Computed values

Formula & Symmetry & Case & Theory & Volume [Å³ per atom] & experiment \\
\hline
In2AlAs3 & I-4m2 & -3% uniaxial strain along [110] & PBEsol & 26 & - \\
Ti2ZrMoSi4 & Pm & - & PBE & 15 & - \\
WS3 & P6/mmm & - & GFN1-xTB (tight binding) & 28 & - \\
CdZn$_{2}$Se$_{3}$ & P3m1, no. 156 & P3m1 order with 17% unlike pairs & PBE & 26 & - \\
A-La$_{2}$O$_{3}$ & - & -0.5% biaxial strain in the (0001) plane & SevenNet-0 (machine-learned potential) & 17 & unstrained La2O3 (Ia-3): volume 18.62 Å³/atom (diffraction) \\
Zr$_{2}$AlC MAX phase & P6$_{3}$/mmc, no. 194 & +0.5% uniaxial strain along [0001] & PBEsol & 17 & - \\
V$_{2}$H & C222, no. 21 & -2.4% biaxial strain in the (100) plane & r2SCAN & 9 & - \\
wurtzite BeSe & - & - & PET-OMat-S (machine-learned potential) & 17 & - \\
NaNbSeS & P$\bar{6}$m2, no. 187 & - & PET-OMAD-S+D3(BJ) (machine-learned potential) & 18 & - \\
Cr3Si-type Nb$_{3}$Al & - & +0.5% biaxial strain in the (110) plane & PET-OMat-S (machine-learned potential) & 18 & - \\
InBNAs & P3m1 & at 2 GPa & rev-vdW-DF2 & 14 & - \\
YNi$_{2}$B$_{2}$C & I4/mmm, no. 139 & - & PW91 & 11 & - \\
V$_{2}$NbMoO$_{8}$ & Cmmm, no. 65 & - & SevenNet-0 (machine-learned potential) & 11 & - \\
CsCl-type YZn & - & - & PBE & 23 & volume 22.56 Å³/atom (diffraction) \\
BAl$_{3}$Sb$_{4}$ & Pmm2, no. 25 & - & PBEsol & 25 & - \\
AlAsO4 & I-4 & - & vdW-DF-C09 & 15 & AlAsO4 (P3121): volume 13.68 Å³/atom (diffraction) \\
AgIn & P$\bar{6}$m2, no. 187 & +1.5% uniaxial strain along [11-20] & PBE & 22 & - \\
RbLiTi4O8 & F-43m & - & PBE & 12 & - \\
ordered LiAuSnSb$_{1.5}$As$_{0.5}$ & Fmm2, no. 42 & - & PBE & 27 & - \\
mohite (Cu$_{2}$SnS$_{3}$) & - & +1.2% biaxial strain in the (001) plane & SevenNet-0 (machine-learned potential) & 21 & unstrained Cu2SnS3 (Cc): volume 20.06 Å³/atom (293 K, diffraction) \\
A15 Ta3Au & Pm-3n & - & PBEsol & 17 & volume 17.78 Å³/atom (diffraction) \\
WCu$_{5}$ & R$\bar{3}$c, no. 167 & - & MACE-MPA-0 (machine-learned potential) & 13 & - \\
Ge$_{2}$SiN$_{4}$ & Pm, no. 6 & - & r2SCAN & 12 & - \\
spinel ZnIn$_{2}$O$_{4}$ & - & - & PET-MAD-S 1.6 (machine-learned potential) & 13 & - \\
trigonal Ti$_{2}$C & R$\bar{3}$m, no. 166 & -0.5% biaxial strain in the (10-10) plane & PBEsol & 13 & - \\
GeTiO$_{4}$ & Cmmm, no. 65 & - & PBEsol & 10 & - \\
Cd$_{3}$STe$_{2}$ & Cm, no. 8 & -2.4% biaxial strain in the (001) plane & PBE & 31 & - \\
zircon-type ZrSiO$_{4}$ & - & -0.75% biaxial strain in the (001) plane & rigid-ion Morse (force field) & 11 & unstrained ZrSiO4 (I41/amd): volume 10.95 Å³/atom (diffraction) \\
Ti$_{3}$SiO$_{8}$ & C2, no. 5 & - & SevenNet-l3i5 (machine-learned potential) & 23 & - \\
Pb$_{2}$TaSnO$_{6}$ & P4/mmm, no. 123 & - & LDA & 13 & - \\
SrZrO$_{3}$ & Cm, no. 8 & - & SevenNet-0 (machine-learned potential) & 15 & SrZrO3 (Pnma): volume 13.79 Å³/atom (diffraction) \\
ordered Al$_{0.625}$In$_{0.125}$Ga$_{0.25}$Sb$_{0.25}$As$_{0.75}$ & Pm, no. 6 & - & PET-MAD-S 1.6 (machine-learned potential) & 25 & - \\